Calculated properties

| Crystal | Symmetry | Case | experiment | Method | Remark | ω_max(Γ) [cm^-1] |
|---|---|---|---|---|---|---|
| Sc2Zr2FeRuCo2 | I4mm, #107 | (001)-plane biaxial strain: +2.4%, cell clamped out of plane | - | PET-OMat-S (machine-learned potential) | without LO-TO splitting | 290 |
| Rh2NiZn4 | I4/mmm, #139 | - | - | PBEsol | without LO-TO splitting | 301 |
| MgNi2Al | P4/mmm, #123 | uniaxial [110] strain of +2.25% | - | HSE12s | without LO-TO splitting | 324 |
| Ba2TlTaO6 | Fm-3m | - | - | HSE06 | without LO-TO splitting | 823 |
| beta-GaS | P63/mmc | +1.2% shear strain between [1-100] and [0001] | unstrained GaS (layered hexagonal, P63/mmc): highest zone-centre phonon 359 cm⁻¹ (Raman spectroscopy) | r²SCAN+D3(BJ) | without LO-TO splitting | 367 |
| Ag2ZnPbS4 | I-4, #82 | -0.5% isotropic strain within the (001) plane | - | PET-OMat-S (machine-learned potential) | without LO-TO splitting | 277 |
| GaAlPSb | Pmm2, #25 | - | - | PET-MAD-S 1.6 (machine-learned potential) | without LO-TO splitting | 394 |
| ZnBiI | Cmcm, #63 | - | - | r²SCAN+D3(BJ) | without LO-TO splitting | 192 |
| HfAuAl | F-43m, #216 | - | - | LDA | without LO-TO splitting | 265 |
| Li3SbS4 | P-43m | - | - | PET-OMAD-S (machine-learned potential) | without LO-TO splitting | 402 |
| Hg4SSe2Te | R3m, #160 | in the Cd4SSe2Te lattice | - | PET-OMat-S (machine-learned potential) | without LO-TO splitting | 242 |
| RhAg3Zn4 | P4/mmm, #123 | - | - | PBEsol | without LO-TO splitting | 208 |